DFT results

| Crystal | Symmetry | System | experimental value | Functional | Result |
|---|---|---|---|---|---|
| Ag3In4Sb | Pm | - | - | DFT (PBEsol) | lattice constant a 5.647 Å; lattice constant b 4.449 Å; lattice constant c 7.303 Å; β of the conventional cell 91.81 ° |
| B2NP | R3m | neutral B interstitial, 28-atom cell, from the pure elements | - | PET-OMat-S (machine-learned potential) | formation energy 2.06 eV |
| ZnMgO₂ | P3m1, No. 156 | Cu-on-Zn substitution (site 2 of 2), 1 in 8 | ZnMgO2 (alloy, P63mc): band gap 4.5 eV (film) | hybrid DFT (HSE06) | theoretical widest gap near the Fermi level 1.622 eV; theoretical gap between filled and empty levels 0.000 eV; net spin moment of the cell 1 μB; largest spin moment on one atom 0.624 μB |
| CoNiSi4 | P4/mmm | neutral Co-on-Ni antisite, 24-atom cell, from the pure elements | - | DFT (PBE) | formation energy -0.25 eV |